First-principles data

According to DFT (r2SCAN), trigonal Ge2Sc2Te5 in P-3m1, no. 164 (-0.8% (0001) biaxial strain) has a calculated band gap of 0.6 eV.
At the HSE06+D3(BJ)-ATM level, MgZnO2 in P3m1 shows a calculated band gap of 3.4 eV. Experimentally, Mg0.5Zn0.5O (alloy) has a band gap of 4.5 eV (film, metastable solid solution).
At the HSE06@PBE level, monoclinic Al2GaN3 in Cm, no. 8 (Cm chemical order, 39% hetero-pairs) shows a calculated band gap of 4.6 eV. Experiment gives Al2GaN3 (alloy, P63mc) a band gap of 4.87 eV (film, optical transmittance and reflectance).
According to HSE06@PBE, tetragonal Ge2HfO8Zr in I-4, no. 82 (uniaxial ε_[110] = +1%, ε⊥ = 0) has a calculated band gap of 5.8 eV.
At the PBE+D3(BJ) level, tetragonal S3W in P-42_1m, no. 113 shows a calculated band gap of 0.7 eV.
At the PBEsol+U level, tetragonal BaO3Ti in P4mm, no. 99 (under 4 GPa pressure) (remark: doubtful) shows a calculated band gap of 2.1 eV. In the lab, BaO3Ti (P4mm) shows a band gap of 3.2 eV (undoped).
At the PBE0 level, anatase HfO2 in I4_1/amd, no. 141 shows a calculated band gap of 6.8 eV. In experiments on HfO2 (phase not stated), the band gap is 5.8 eV (approximate).
At the PBE+D3(BJ) level, monoclinic ordered WSe0.25S1.75 in Cm, no. 8 (-3% (100) biaxial strain) shows a calculated band gap of 0.9 eV.